Simulation summary

Task: estimate the HSE06 result for Cs$_2$CdO$_2$ in Ibam.
Answer: formation energy -1.02 eV per atom

Task: estimate the GGA-PBEsol result for MgCuAl in Imma.
Answer: calculated band gap 0.00 eV

Task: estimate the HSE06 result for NaI$_3$Br$_3$ in Cm.
Answer: calculated band gap 1.65 eV

Task: estimate the r²SCAN result for SmVO$_4$ in P2$_1$/c.
Answer: density 5.67 g/cm³

Task: estimate the r2SCAN+rVV10 result for RbHCl$_2$ in Pnnm.
Answer: calculated band gap 6.03 eV

Q: What does r²SCAN give for Lu2O2IBr in R-3m?
A: The electron effective mass is 1.21 electron masses.

Task: estimate the r²SCAN result for Sr$_2$MnZnSb$_2$F$_2$ in P$\bar{4}$m2.
Answer: formation energy -2.02 eV per atom

Task: estimate the r²SCAN result for NaBa2MnH6 in Fm-3m (remark: the magnetic order is undecided).
Answer: largest atomic moment 3.33 μB, magnetisation 0.33 T, size of the spin polarisation at Fermi level 100 % and lead of parallel spins over the best other order 2 meV per magnetic atom

Task: estimate the r²SCAN result for CuAl$_5$Se$_8$ in F$\bar{4}$3m.
Answer: formation energy -0.91 eV per atom

Task: estimate the DD-RSH-CAM with spin-orbit coupling result for Nowotny–Juza LiZnP.
Answer: calculated excess of the least direct gap over the band gap by DD-RSH-CAM 0.68 eV

Task: estimate the GGA-PBEsol result for RbAsO$_2$ in I$\bar{4}$.
Answer: density 3.82 g/cm³

Task: estimate the r²SCAN result for GeF2 in P41212.
Answer: magnetic moment 0.00 μB per atom

Task: estimate the r2SCAN+rVV10 result for K$_2$PdPt$_2$Se$_4$ in Fmmm.
Answer: density 6.44 g/cm³, energy above competing phases 26 meV/atom and cohesive energy 4.01 eV/atom

Q: What does r2SCAN+rVV10 give for InTe in Fm$\bar{3}$m?
A: The width of the clear window above the lowest plasmon is 0.09 eV, the width of the hyperbolic range of photon energy is 0.00 eV, the chroma C* is 17, the lightness L* is 73, the redness a* is -10 and the yellowness b* is -14.

Task: estimate the r²SCAN result for KNa$_4$In$_2$ in C2/m.
Answer: volume 31.1 Å³ per atom

Task: estimate the r²SCAN result for CaZn$_2$AsP in Pnma.
Answer: volume 19.8 Å³ per atom

Q: What does r²SCAN give for YCo$_2$SnC in Cmcm?
A: The magnetic moment is 0.00 μB per atom.

Q: What does r2SCAN+rVV10 give for Ag$_3$NbTe$_4$ in P$\bar{4}$3m?
A: The magnetic moment is 0.00 μB per atom.

Task: estimate the r2SCAN+rVV10 result for Na$_2$Ba$_2$UO$_2$S$_4$ in P$\bar{1}$.
Answer: volume 23.0 Å³ per atom
As measured, it has a volume of 22.92 Å³/atom (100 K, diffraction).

Q: What does r2SCAN+D4 give for TiO(OH)$_2$ in Amm2?
A: The volume is 8.6 Å³ per atom.

Q: What does r²SCAN give for ScTaO$_3$F$_2$ in P2$_1$/c (nonmagnetic calculation)?
A: The density is 5.67 g/cm³ and the cohesive energy is 6.79 eV/atom.

Q: What does r²SCAN give for Na$_2$HgS$_2$ in Ibam?
A: The formation energy is -0.84 eV per atom.

Q: What does r2SCAN+rVV10 give for Y$_2$Ru$_2$I in P6$_3$/mmc?
A: The spin polarisation of the current, negative for the minority spin is 4 %, the root-mean-square Fermi velocity is 3.39 10⁵ m/s, the lowest plasma frequency of any direction is 1.03 eV, the resistivity times mean free path is 25.6 10⁻¹⁶ Ω m², the resistivity times mean free path, along the best axis is 18.1 10⁻¹⁶ Ω m² and the resistivity times mean free path, along the worst axis is 149.4 10⁻¹⁶ Ω m².

Task: estimate the r2SCAN+rVV10, from the Fermi surface result for MgPdBe$_4$ in F$\bar{4}$3m.
Answer: mean plasma frequency 2.02 eV